Calculated properties

| compound | space group | method | volume [Å3/atom] | experiment |
|---|---|---|---|---|
| KCoCrF6 | F-43m, No. 216 | r2SCAN+U | 13.7 | - |
| MnInBi2 | I-42d | r2SCAN | 35.3 | - |
| BiPt3Se5 | P31c, No. 159 | r2SCAN | 22.1 | - |
| potassium tetrabromopalladate(II) (K2PdBr4) | P4/mmm, No. 123 | optB86b-vdW | 32.8 | volume = 33.79 Å³/atom (diffraction) |
| double perovskite NaBa2ReO6 | - | r2SCAN | 14.3 | volume = 14.18 Å³/atom (diffraction) |
| KAl2PS6 | I4cm, No. 108 | r2SCAN | 27.5 | - |
| Ag2FeTeO6 | P1 | r2SCAN | 12.9 | - |
| MnS3 | C2/m, No. 12 | PBE | 17.3 | - |
| CsVTeO6 | Imma, No. 74 | r2SCAN+U | 14.0 | - |
| AlSbO2F4 | P2_1/c, No. 14 | r2SCAN | 11.7 | - |
| LuB3O6 | R3 | PBE | 8.2 | - |
| EuSi(PO4)2 | P-4, No. 81 | r2SCAN | 14.4 | - |